Formula & Symmetry & System & Functional & Remark & Result & expt. \\
\hline
tetragonal SrWS4 & #88 & - & DFT (r2SCAN) & - & calculated bandgap 1.4 eV & - \\
monoclinic ordered LaPtI0.75Br0.25 & #8 & - & PET-OMat-S+D3(BJ) (machine-learned potential) & - & compression modulus 29 GPa & - \\
monoclinic KNa2TlBrCl3 & #6 & +3% biaxial strain in the (001) plane & hybrid DFT (HSE06) & - & cell length a 7.659 angstrom; b lattice parameter 4.426 angstrom; lattice constant c 7.457 angstrom; mass per unit volume 3.322 g/cc; average nearest-neighbor distance ⟨dNN⟩ 3.000 angstrom; smallest first-neighbour distance of bromine 3.041 angstrom & - \\
TaNb4 & R-3m & - & DFT-PBEsol & - & lowest optical-branch frequency at the BZ center (negative for an imaginary mode) 121.6 1/cm & - \\
antiperovskite Ba3SnO & Pm-3m & - & DFT (r2SCAN) & - & volume 33 Å³ per atom & volume 32.34 Å³/atom (diffraction) \\
tetragonal LaFe2C2 & #139 & +3% biaxial strain in the (001) plane & DFT (r2SCAN) & - & out-of-plane strain ε⊥ for the (001) orientation -3.075 % & - \\
Ti2Rh & I4/mmm & -1% uniaxial strain along [001] & DFT-PBEsol & - & volume 15 Å³ per atom & - \\
trigonal Sc3GeS2 & #164 & - & DFT-PBEsol & - & formation energy from the elements -1.6 eV/atom & - \\
cubic Ba2TiPdO6 & #225 & - & DFT (r2SCAN) & - & lowest optical-branch frequency at the BZ center (negative for an imaginary mode) 133.1 1/cm; directionally averaged lattice thermal conductivity κL at 300 K 5.890 W m⁻¹ K⁻¹; orientation-averaged phonon thermal conductivity at 300 K for isotopically pure material 5.925 W m⁻¹ K⁻¹ & - \\
tetragonal calcium metatantalate & #123 & - & DFT (LDA) & - & formation energy from the elements -3.3 eV/atom & - \\
rhombohedral ordered CdS0.2Se0.6Te0.2 & #160 & +2.4% uniaxial strain along [11-20] & PBE0+SOC & - & calculated minimum direct band gap 1.130 eV; elastic strain energy 2.404 meV atom⁻¹; axial stress under uniaxial loading (tensile positive) 1.094 GPa & - \\
BaMg3La2 & P4/mmm & - & hybrid DFT (HSE06) & - & calculated bandgap 0.0 eV & - \\
In2NBi & P4/nmm & - & hybrid DFT (HSE06) & - & mean density of states in a window of roughly ±0.2 eV centred on EF 0.349 states/eV per atom & - \\
trigonal Cu2In3 & #164 & on the lattice of Ni2In3 & WC & - & mean density of states in a window of roughly ±0.2 eV centred on EF 0.351 states/eV per atom & - \\
Heusler MnPd2In & - & - & DFT-PBEsol & - & volume 16 Å³ per atom & - \\
tetragonal Ca2MgNSb & #123 & - & SCAN+rVV10 & - & formation energy from the elements -1.1 eV/atom & - \\
trigonal CsPdO6Cl & #149 & - & DFT (r2SCAN) & doubtful: two programs disagree under PBEsol & average electron effective mass 2.46 m_0 & - \\
tetragonal CuAgIn2Se4 & #82 & - & r2SCAN0 & - & E_mix (ref. CuInSe2 and AgInSe2, both I-42d) 5.831 meV atom⁻¹ & - \\
tetragonal Pd3Hg & #139 & - & vdW-DF & - & mean density of states in a window of roughly ±0.2 eV centred on EF 0.817 states/eV per atom; Fermi-surface average of vF 2.803 10⁵ m/s & - \\
tetragonal YPt3P & #99 & - & AM05 & - & mean density of states in a window of roughly ±0.4 eV centred on EF 0.471 states/eV per atom & - \\
cubic Rh3Ga & #221 & - & DFT (LDA) & - & calculated bandgap 0.0 eV & - \\
HgSb2Te2Cl2 & C2/m & - & DFT-PBEsol & - & compression modulus 20 GPa & - \\
orthorhombic IrPtSi2 & #26 & - & PET-OMat-S (machine-learned potential) & - & formation energy from the elements -0.7 eV/atom & - \\
LuHfN & P-6m2 & - & SevenNet-l3i5 (machine-learned potential) & - & volume 17 Å³ per atom & - \\